Simulation summary

| crystal | space group | system | functional | result | measured |
|---|---|---|---|---|---|
| AlAuSe$_{2}$ | Pmn2$_{1}$ | uniaxial strain ∥ [100]: +2.4%, transverse dimensions constant | PBE+D3(BJ) | conduction-band effective mass 0.34 m₀ | - |
| rhombohedral graphite (C) | - | biaxial ε$_{∥}$ = +0.75%, (0001) plane | rev-vdW-DF2 | unit-cell parameter a 2.484 Å; lattice parameter c 9.989 Å; crystal density 2.242 g/cm^3; mean NN distance 1.434 Å; shortest C nearest-neighbour distance 1.434 Å; longest C bond length in the first coordination shell 1.434 Å | unstrained C (graphite β, rhombohedral, R-3m): a = 2.461, c = 10.061 Å (hexagonal axes); unstrained C (lonsdaleite (hexagonal diamond), P63/mmc): density 3.51 g/cm³ (calculated density) |
| AlIn$_{2}$Sb$_{2}$As | P3m1 | biaxial ε$_{∥}$ = -1.2%, (0001) plane | PBEsol | E(ε) − E(0) 3.411 meV per atom; average of the two in-plane principal stresses (tension taken as positive) -1.317 GPa | - |
| Ga$_{2}$AlAs$_{3}$ | P3m1 | - | LDA | bulk modulus B 74 GPa | - |
| AlGa$_{2}$Sc$_{3}$N$_{6}$ | Cm | ε$_{biax}$ = +1.6% in the (100) plane, all other strains zero | r2SCAN | m$_{h}$* (harmonic average over directions) 0.840 m₀ | - |
| Ti$_{3}$TaSi$_{3}$Ge | Pmm2 | biaxial ε$_{∥}$ = -1.2%, (001) plane | MACE-MPA-0 (machine-learned potential) | atomic volume 15.1 Å³ per atom | - |
| WZ GaAs | - | biaxial ε$_{∥}$ = -0.75%, (0001) plane | Tersoff (force field) | E(ε) − E(0) 1.112 meV per atom; average of the two in-plane principal stresses (tension taken as positive) -1.059 GPa | - |
| Sn$_{2}$Ru$_{2}$Th | I4/mmm | - | MS2 | density of states within about 0.2 eV of the Fermi energy 0.462 states/eV per atom | - |
| Ge$_{3}$Si$_{3}$N$_{8}$ | Imm2 | ε$_{biax}$ = +2.25% in the (100) plane, all other strains zero | r2SCAN | m$_{h}$* (harmonic average over directions) 0.771 m₀; E(ε) − E(0) 19.14 meV per atom; average of the two in-plane principal stresses (tension taken as positive) 14.83 GPa | - |
| Pt$_{2}$Ir$_{2}$GeSi$_{3}$ | Pm | +3% uniaxial strain parallel to [100] | PBEsol | atomic volume 14.9 Å³ per atom | - |
| TiHfSrBaO$_{6}$ | F$\bar{4}$3m | ε$_{biax}$ = -2.25% in the (001) plane, all other strains zero | WC | E(ε) − E(0) 20.48 meV per atom; average of the two in-plane principal stresses (tension taken as positive) -11.38 GPa | - |
| HgCdO$_{2}$ | P4/mmm | biaxial ε$_{∥}$ = +1.6%, (001) plane | PBE | atomic volume 14.4 Å³ per atom | unstrained HgCdO2 (C2/m): volume 15.04 Å³/atom (diffraction) |